Sr3MgCo2O6 [C2, #5] was studied in r²SCAN+rVV10 (remark: not the ground state), where its largest local spin magnetic moment μ_spin equals 2.421 μB and its alloy formation enthalpy from the P3121 parent compounds SrMgO2 and SrCoO2 equals -3.943 meV/atom.

Within HISS, MnHgS2 [P3m1, #156] (on the lattice of CdHgS2) is found to have a largest local spin magnetic moment μ_spin of 4.619 μB.

vanadium(II) selenide [P63/mmc, #194] (+2% uniaxial strain along [0001]) was studied in r²SCAN (remark: not the ground state), where its largest local spin magnetic moment μ_spin equals 2.727 μB, its E_strained − E_unstrained equals 2.451 meV/atom and its uniaxial stress (+ tensile, − compressive) equals 2.172 GPa.

Within HISS, CaCoOS [Cmc21, #36] is found to have a largest local spin magnetic moment μ_spin of 2.488 μB. Experiment gives CaCoOS (P63mc) an ordered moment of 2.72 μB (for Co, 8 K, neutron powder diffraction).

Within HSE, Cs2RuClBr5 [I4mm, #107] is found to have a largest local spin magnetic moment μ_spin of 1.556 μB.

Cs2BaMnBr6 [P-3m1] was studied in B1WC, where its largest local spin magnetic moment μ_spin equals 4.528 μB.

Within GGA-PBEsol, RuAg4 [R-3m, #166] (on the lattice of RuPt4) (remark: doubtful) is found to have a largest local spin magnetic moment μ_spin of 0.511 μB.

iron orthotantalate [F222, #22] was studied in HISS, where its largest local spin magnetic moment μ_spin equals 4.201 μB. Experiment gives FeTaO4 (P42/mnm) an ordered moment of 2.96 μB (for Fe, 77 K).

CsErS2 [R-3m, #166] (+2.4% biaxial strain in the (0001) plane, other dimensions held) was studied in HSE (remark: doubtful: the run may have ended in a false, metastable or unconverged electronic or spin state), where its largest local spin magnetic moment μ_spin equals 2.910 μB.

Within HSE, K2NiF2Br2 [C2/m, #12] is found to have a largest local spin magnetic moment μ_spin of 1.707 μB.

VCl3 [R-3c] was studied in HSE, where its largest local spin magnetic moment μ_spin equals 1.866 μB.

Within optB88-vdW, K2VCl3F [Immm, #71] (remark: not the ground state) is found to have a largest local spin magnetic moment μ_spin of 2.617 μB.

Within HSE03, MnZn2CoSe4 [P-42m] is found to have a largest local spin magnetic moment μ_spin of 4.414 μB.

MnCu2SnTe3Se [Cm, #8] (on the lattice of MgCu2SnTe3Se) was studied in HSE, where its largest local spin magnetic moment μ_spin equals 4.563 μB.

NaRuF6 [R-3, #148] (+0.5% biaxial strain in the (0001) plane) was studied in r²SCAN, where its largest local spin magnetic moment μ_spin equals 1.841 μB, its E_strained − E_unstrained equals 0.022 meV/atom and its mean in-plane stress (negative in compression) equals 0.050 GPa.

Within r²SCAN, VPd2Ni [P4/mmm, #123] (on the lattice of VPd2Au) is found to have a largest local spin magnetic moment μ_spin of 1.877 μB.

Sc2NbVO7 [Cm, #8] was studied in HISS, where its largest local spin magnetic moment μ_spin equals 1.577 μB.

CaMnSn [P4/nmm, #129] was studied in r²SCAN+rVV10, where its largest local spin magnetic moment μ_spin equals 4.066 μB.

Cu2FeI4 [I-42m, #121] was studied in PBEsol+SOC, where its largest local spin magnetic moment μ_spin equals 3.235 μB and its maximum absolute local orbital moment equals 0.149 μB.

Within PBEsol+SOC, CoC2N2S2 [C2/m, #12] is found to have a largest local spin magnetic moment μ_spin of 0.873 μB and a maximum absolute local orbital moment of 0.033 μB. Experiment gives it an ordered moment of 3.018 μB (for Co, 1.5 K, powder neutron diffraction).

cesium hexachloroplutonate(IV) [P-3m1, #164] (+0.8% biaxial strain in the (11-20) plane) was studied in GGA-PBEsol, where its largest local spin magnetic moment μ_spin equals 3.954 μB, its E_strained − E_unstrained equals 0.305 meV/atom and its mean in-plane stress (negative in compression) equals 0.188 GPa.

manganese fluorotitanate [Fm-3m, #225] was studied in DD-RSH-CAM, where its largest local spin magnetic moment μ_spin equals 4.568 μB.

LaCeTiAlO6 [R3, #146] was studied in HISS, where its largest local spin magnetic moment μ_spin equals 0.951 μB.

Within HSE, Sr2MnSnO6 [I4/m] (-2.4% biaxial strain in the (001) plane) is found to have a largest local spin magnetic moment μ_spin of 2.692 μB, an E_strained − E_unstrained of 14.75 meV/atom and a mean in-plane stress (negative in compression) of -8.444 GPa.

Within r²SCAN, Mg2VO3 [Immm, #71] is found to have a largest local spin magnetic moment μ_spin of 2.283 μB.

Within mTASK, MgVO3 [Cmcm] is found to have a largest local spin magnetic moment μ_spin of 1.141 μB.

Within r²SCAN+rVV10, BaCrF6 [R-3m] is found to have a largest local spin magnetic moment μ_spin of 1.779 μB.

MgMn2O3 [C2/m, #12] was studied in DD-r²SCANH, where its largest local spin magnetic moment μ_spin equals 4.379 μB.

Within HSE12, Sc3VO4Cl4 [Fmm2, #42] is found to have a largest local spin magnetic moment μ_spin of 1.665 μB.

Within PBEsol0, InMnGaF6 [P312] (+1.5% biaxial strain in the (0001) plane) is found to have a largest local spin magnetic moment μ_spin of 4.463 μB, an E_strained − E_unstrained of 2.214 meV/atom and a mean in-plane stress (negative in compression) of 1.456 GPa.

Within optB88-vdW, Y6CoO12 [R-3] is found to have a largest local spin magnetic moment μ_spin of 1.468 μB.

Within PBEsol+SOC, MnCdTe2 [P-4m2, #115] is found to have a largest local spin magnetic moment μ_spin of 4.289 μB and a maximum absolute local orbital moment of 0.027 μB.